We ran G0W0 with the Bethe-Salpeter equation (from r²SCAN) on Ruddlesden-Popper Sr₂TiO₄ (remark: estimated for the indirect exciton, with the direct one at 3.90 eV) and found that its calculated E_g^opt (G0W0+BSE) is 3.61 eV. In the lab, it shows an optical gap of 3.46 eV (from a Tauc plot for an indirect gap, at an unstated temperature, by diffuse reflectance, on a powder).

We ran G0W0 with the Wannier-Mott model (from r²SCAN) on orthorhombic YInN₂ [Pmma] (remark: with the binding by the Wannier-Mott model) and found that its calculated E_g^opt (G0W0+BSE) is 1.30 eV and its lowest zero-momentum exciton energy E_X (G0W0/BSE) is 1.35 eV.

We ran G0W0 with the Bethe-Salpeter equation (from r²SCAN) on benitoite (BaTiSi₃O₉) and found that its calculated E_g^opt (G0W0+BSE) is 4.55 eV, its lowest zero-momentum exciton energy E_X (G0W0/BSE) is 4.59 eV and its calculated binding energy of the exciton associated with the optical gap is 1.66 eV.

When hibonite (CaAl₁₂O₁₉) is calculated with G0W0 with the Bethe-Salpeter equation (from r²SCAN), the calculated E_g^opt (G0W0+BSE) is 7.37 eV, the lowest zero-momentum exciton energy E_X (G0W0/BSE) is 7.37 eV and the lowest singlet exciton binding energy based on G0W0 quasiparticle energies is 0.446 eV.

We ran G0W0 with the Bethe-Salpeter equation (from r²SCAN) on columbite CdTa₂O₆ and found that its calculated E_g^opt (G0W0+BSE) is 4.27 eV, its lowest zero-momentum exciton energy E_X (G0W0/BSE) is 4.27 eV and its calculated binding energy of the exciton associated with the optical gap is 0.36 eV.

We ran G0W0 with the Wannier-Mott model (from r²SCAN) on Mg2ZnS3 [Cmc21] (remark: with the binding by the Wannier-Mott model) and found that its calculated E_g^opt (G0W0+BSE) is 4.79 eV and its lowest zero-momentum exciton energy E_X (G0W0/BSE) is 4.79 eV.

We ran G0W0 with the Wannier-Mott model (from r²SCAN) on trigonal BaMg₂Sb₂ [P-3m1] (remark: estimated for the indirect exciton, with the direct one at 2.38 eV, and with the binding by the Wannier-Mott model) and found that its calculated E_g^opt (G0W0+BSE) is 1.67 eV.

We ran G0W0 with the Wannier-Mott model (from r²SCAN) on tetragonal KMgSb [P4/nmm] (remark: with the binding by the Wannier-Mott model) and found that its calculated E_g^opt (G0W0+BSE) is 2.31 eV.

When monoclinic Ga₃AlN₄ [Pm] is calculated with G0W0 with the Wannier-Mott model (from r²SCAN) (remark: with the binding by the Wannier-Mott model), the calculated E_g^opt (G0W0+BSE) is 4.03 eV. In experiments on Al0.25Ga0.75N (alloy), the optical gap is 4.2 eV (film, nanostructure, 10 K, approximate absorption edge, waveguide layer in GaN quantum dot heterostructure, photoluminescence excitation).

When tetragonal BaLa₂PtO₅ [P4/mbm] is calculated with G0W0 with the Bethe-Salpeter equation (from r²SCAN) (remark: estimated for the indirect exciton, with the direct one at 3.68 eV), the calculated E_g^opt (G0W0+BSE) is 3.41 eV.

When wolframite InNbO₄ is calculated with G0W0 with the Bethe-Salpeter equation (from r²SCAN) (remark: estimated for the indirect exciton, with the direct one at 4.64 eV), the calculated E_g^opt (G0W0+BSE) is 4.49 eV.

We ran G0W0 with the Bethe-Salpeter equation (from r²SCAN) on tetragonal BaNdGaO₄ [I4mm] (remark: estimated for the indirect exciton, with the direct one at 5.08 eV; 4f levels left out) and found that its calculated E_g^opt (G0W0+BSE) is 4.86 eV.

We ran G0W0 with the Bethe-Salpeter equation (from r²SCAN) on rhombohedral BaHgO₂ [R-3m] and found that its calculated E_g^opt (G0W0+BSE) is 3.65 eV, its lowest zero-momentum exciton energy E_X (G0W0/BSE) is 3.73 eV and its calculated binding energy of the exciton associated with the optical gap is 0.97 eV.

When Ra4Zr3TiO12 [P4/mmm] is calculated with G0W0 with the Bethe-Salpeter equation (from r²SCAN), the calculated E_g^opt (G0W0+BSE) is 3.08 eV and the calculated binding energy of the exciton associated with the optical gap is 0.42 eV.

When rhombohedral ScAsO₃ [R3m] is calculated with G0W0 with the Bethe-Salpeter equation (from r²SCAN) (remark: estimated for the indirect exciton, with the direct one at 5.97 eV), the calculated E_g^opt (G0W0+BSE) is 5.65 eV.

We ran G0W0 with the Wannier-Mott model (from r²SCAN) on rhombohedral NaNbN₂ [R-3m] (remark: estimated for the indirect exciton, with the direct one at 2.02 eV, and with the binding by the Wannier-Mott model) and found that its calculated E_g^opt (G0W0+BSE) is 1.76 eV.

When fluorite CdF₂ is calculated with G0W0 with the Bethe-Salpeter equation (from r²SCAN) (remark: estimated for the indirect exciton, with the direct one at 6.45 eV), the calculated E_g^opt (G0W0+BSE) is 5.75 eV. Experimentally, CdF2 (Fm-3m) has a band gap of 8.0 eV (cubic fluorite).

When monoclinic InVO₂(SeO₃)₂ [Pm] is calculated with G0W0 with the Bethe-Salpeter equation (from r²SCAN), the calculated E_g^opt (G0W0+BSE) is 2.47 eV, the lowest zero-momentum exciton energy E_X (G0W0/BSE) is 2.47 eV and the calculated binding energy of the exciton associated with the optical gap is 1.22 eV.

We ran G0W0 with the Wannier-Mott model (from r²SCAN) on cubic Mg₃ZnSe₄ [P-43m] (remark: with the binding by the Wannier-Mott model) and found that its calculated E_g^opt (G0W0+BSE) is 3.92 eV and its lowest zero-momentum exciton energy E_X (G0W0/BSE) is 3.92 eV.

When wurtzite-derived orthorhombic ZnSnN₂ [Pna2₁] is calculated with G0W0 with the Wannier-Mott model (from r²SCAN) (remark: with the binding by the Wannier-Mott model), the calculated E_g^opt (G0W0+BSE) is 1.25 eV and the lowest zero-momentum exciton energy E_X (G0W0/BSE) is 1.25 eV.

When KPbBP2O8 [Cc] is calculated with G0W0 with the Bethe-Salpeter equation (from r²SCAN), the calculated E_g^opt (G0W0+BSE) is 6.31 eV, the lowest zero-momentum exciton energy E_X (G0W0/BSE) is 6.38 eV and the calculated binding energy of the exciton associated with the optical gap is 1.31 eV.

When cubic AcAlO₃ [Pm-3m] is calculated with G0W0 with the Bethe-Salpeter equation (from r²SCAN), the calculated E_g^opt (G0W0+BSE) is 5.96 eV, the lowest zero-momentum exciton energy E_X (G0W0/BSE) is 5.96 eV and the calculated binding energy of the exciton associated with the optical gap is 0.29 eV.

We ran G0W0 with the Bethe-Salpeter equation (from r²SCAN) on mullite-type Bi₂Ga₄O₉ and found that its calculated E_g^opt (G0W0+BSE) is 4.42 eV, its lowest zero-momentum exciton energy E_X (G0W0/BSE) is 4.43 eV and its calculated binding energy of the exciton associated with the optical gap is 0.40 eV. Experimentally, it has a band gap of 2.75 eV (powder).

When tetragonal Ag₂CdGeTe₄ [I-4] is calculated with G0W0 with the Wannier-Mott model (from r²SCAN) (remark: with the binding by the Wannier-Mott model), the calculated E_g^opt (G0W0+BSE) is 0.78 eV and the lowest zero-momentum exciton energy E_X (G0W0/BSE) is 0.78 eV.